DFT results

ScAs3Se6 in #160 by r2SCAN+D3(BJ) → calculated bandgap energy 0.8 eV
ScBrI2 in #12 by DFT-LDA → calculated bandgap energy 1.0 eV
ZnY2ScN in #123 by HSE06 hybrid DFT → calculated bandgap energy 0.0 eV
MoNiAl2 in #123 by HSE06 hybrid DFT → calculated bandgap energy 0.0 eV
Au6TeSe6 in #166 by WC → calculated bandgap energy 0.0 eV
Te2As2S in #166, at 4 GPa by evGW0@r2SCAN → calculated bandgap energy 0.6 eV
LaCoNiP2 in #119 by HSE12 (remark: doubtful: it relaxed to a cell whose proportions differ from the given one's by over 8%) → calculated bandgap energy 0.0 eV
ordered Mg0.25Zn0.75S in #115 by HSE06 hybrid DFT → calculated bandgap energy 3.6 eV [experiment: Mg0.25Zn0.75S (alloy, P63mc): band gap = 3.95 eV (film, 300 K, optical transmission)]
ordered Hg0.2Zn0.8Te in #160, +3% uniaxial strain along [1-100] by HLE17 → calculated bandgap energy 0.8 eV
Mo2GaC in #166, on the lattice of Cr2GaC by HSE06 hybrid DFT → calculated bandgap energy 0.0 eV [experiment: unstrained Mo2GaC (MAX phase): band gap = 0 eV (a metal, no gap)]
red ZnP2 by DFT-LDA → calculated bandgap energy 1.3 eV [experiment: band gap = 2.18 eV (single crystal, 293 K)]
MgPb3SnS5 in #160, -1.2% uniaxial strain along [0001] by TASK → calculated bandgap energy 1.1 eV
Pb4Be2S3Se3 in #12 by r2SCAN-L → calculated bandgap energy 0.8 eV
Ta2NbW3 in #65 by HSE06 hybrid DFT → calculated bandgap energy 0.0 eV
BaAgSb in #194 by PBE0 (remark: doubtful: the step to a band edge, which was taken from another method's bands, may not hold here) → calculated bandgap energy 1.2 eV
Re2CoZn in P4mm, on the lattice of Mn2CoZn by DFT-LDA → calculated bandgap energy 0.0 eV
SrMg2Y in Fm-3m by HSE06 hybrid DFT → calculated bandgap energy 0.0 eV
In2AlGa3As6 in P1 by PBE0 → calculated bandgap energy 1.8 eV
Ba2SrLa3Ca6 in #107, +3% biaxial strain in the (110) plane, other dimensions held by DFT (PBEsol) → calculated bandgap energy 0.0 eV
Mg2V2O7 in C2/m by DFT (PBEsol) → calculated bandgap energy 2.5 eV
LiAl2NbO6 in #146 by DFT-LDA → calculated bandgap energy 3.5 eV
Zn4Al3GaAs4O4 in #1 by HSE06 hybrid DFT → calculated bandgap energy 1.4 eV
In2Ga3N5 in R3m by r2SCAN50 → calculated bandgap energy 4.0 eV [experiment: In2Ga3N5 (alloy, P63mc): band gap = 2.05 eV (film, optical transmission)]
rock-salt ScN in #225, -1.5% biaxial strain in the (110) plane by OFR2 → calculated bandgap energy 0.0 eV [experiment: unstrained ScN (Fm-3m): band gap = 0.9 eV]
Tl2Ga2S3Te in #156, at 0.5 GPa by evGW0@r2SCAN → calculated bandgap energy 0.7 eV
Ag2HgGeS4 in #121 by HSE06 hybrid DFT → calculated bandgap energy 1.3 eV
B7PSb6 in #119 by HSE06 hybrid DFT → calculated bandgap energy 0.7 eV
CsCdP in #194 by TPSS → calculated bandgap energy 0.4 eV
Al4PAs3 in R3m, at 4 GPa by GW (G0W0 from r2SCAN) → calculated bandgap energy 2.0 eV
NaBiTe2 in R-3m by DD-r2SCANH+SOC → calculated bandgap energy 0.9 eV
Ba2Cu2CoO2S2 in #139, at 12 GPa by HSE06 hybrid DFT → calculated bandgap energy 0.0 eV
LiClF2 in P63/mmc by evGW0@PBEsol → calculated bandgap energy 6.0 eV